Computed values

Calculations on Pt5InGe in P4/mmm with PET-MAD-S 1.6 (machine-learned potential) (remark: without LO-TO splitting) yield a maximum zone-center phonon frequency (no LO-TO splitting) of 226 cm⁻¹.
With vdW-DF3-opt1, we obtain for rhombohedral Bi in R-3m a theoretical bandgap energy of 0.00 eV. Measurements on it find a smallest direct gap of 0.01 eV (semimetal, gap at L point, approximate).
Calculations on SnTiO₃ in P2₁/m with r2SCAN+rVV10 yield a theoretical bandgap energy of 2.22 eV. Experimentally, SnTiO3 (R-3) has a band gap of 1.82 eV (powder, diffuse reflectance).
With MN12-SX, we obtain for Tl3VO4 in Imm2 (-0.75% uniaxial strain along [100]) a theoretical bandgap energy of 3.42 eV.
With AM05, we obtain for ordered Cs₀.₆Li₀.₄Br in Imm2 a formation energy from the elements of -1.87 eV/atom.
Calculations on K5H4I in Immm with PBEsol (remark: doubtful) yield a hole conductivity effective mass (directional harmonic mean) of 3.927 m₀.
Calculations on Ca₂RhZn₃ in R3̄m with HSE06 yield an elastic tensor component C33 of 118.2 GPa, an elastic tensor component C44 of 27.82 GPa, a ν_VRH of 0.314, a polycrystalline P-wave velocity of 4.356 km/s, a polycrystalline transverse sound velocity of 2.270 km/s and a Debye temperature ΘD from the average sound velocity of 282.4 K.
With r2SCAN, we obtain for CuAgB₂S₄ in I4̄ a crystal density of 4.402 g/cm³, an average nearest-neighbor distance of 2.060 Å, a cell length a of 5.228 Å, a unit-cell edge length c of 8.870 Å, a mean interatomic distance between copper and its 4 nearest neighbouring atoms of 2.343 Å and a mean interatomic distance between silver and its 4 nearest neighbouring atoms of 2.460 Å.